Computed values

white tin (tin), (110) face, 4.2 Å thin film | LDA (remark: doubtful) | DOS near EF (about ±0.2 eV) 0.620 states/eV per atom
TiTa3Mo4 (Cmm2) | MACE-MPA-0 (machine-learned potential) | heat of formation -0.07 eV atom⁻¹
wurtzite indium arsenide, (10-10) face, 14.9 Å thin film | PBEsol | computed bandgap energy 0.39 eV; vs experiment: InAs (wurtzite, P63mc): band gap = 0.44 eV (nanostructure, 300 K, polarized photocurrent spectroscopy)
tetragonal Y₂AsPO₈ (I-4m2, No. 119) | LDA | heat of formation -2.97 eV atom⁻¹
cubic AgTl₃ (Fm-3m, No. 225) | MACE-MPA-0 (machine-learned potential) (remark: doubtful: the cell and its end members may not have kept one structure) | mixing enthalpy (reference states: Tl and Ag, both in space group Im-3m) 106.0 meV atom⁻¹
rhombohedral Sn₄SeSO₆ (R3m, No. 160) | PBEsol (remark: doubtful) | harmonic average of the effective mass of holes over crystal directions 1.506 m0
trigonal Mo₃CrC₂N₂ (P-3m1, No. 164) | LAK (remark: doubtful) | DOS near EF (about ±0.4 eV) 0.374 states/eV per atom
LiF (I4/mmm), neutral F vacancy, under +0.5% of biaxial strain in the (001) plane, 32-atom cell, F-rich | WC (remark: doubtful: it includes the strain energy of another functional's geometry) | formation enthalpy 6.88 eV
rhombohedral TaHf (R-3m, No. 166), (11-20) face, 7.6 Å thin film | PBEsol | E_vac − EF 3.53 eV
monoclinic Zn₅Mg₃O₈ (Cm, No. 8), Ag_Zn defect (site 4 of 4), on 1 of 10 sublattice sites | r2SCAN | lattice parameter a 10.44 angstrom | cell length b 6.532 angstrom | lattice parameter c 5.649 angstrom | mean dopant–neighbour distance over the 4 closest atoms 2.208 angstrom | lattice volume change on a per-atom basis 1.898 %
tetragonal NbGeSb (P4/nmm, No. 129), Bi_Sb defect, on 1 of 8 sublattice sites | PBEsol | DOS near EF (about ±0.4 eV) 0.275 states/eV per atom
hexagonal close-packed lutetium, (0001) face, 10.7 Å thin film | PBE | DOS near EF (about ±0.2 eV) 1.956 states/eV per atom